Simulation summary

Crystal & Space group & expt. & Method & Volume [Å³/atom] \\
\hline
CrI2 & P63/mcm & CrI2 (Cmc21): volume = 33.43 Å³/atom (diffraction) & r²SCAN+rVV10 & 31.4 \\
Lu2Pb2O5 & P2_1/m & - & HSE06 & 15.9 \\
Fe2O3 & Cmc21 & Fe2O3 (R-3c): volume = 10.06 Å³/atom (diffraction) & PBE+U & 16.4 \\
Cd11Au6Sr2 & R-3m & - & r2SCAN & 21.8 \\
HgAsP & R3 & - & r²SCAN+rVV10 & 26.4 \\
Fe2Na3O2S2 & C2/c & - & r2SCAN & 16.4 \\
AlSbF6 & R-3 & - & r2SCAN & 13.5 \\
CuFe5O8 & F-43m & - & r2SCAN & 10.6 \\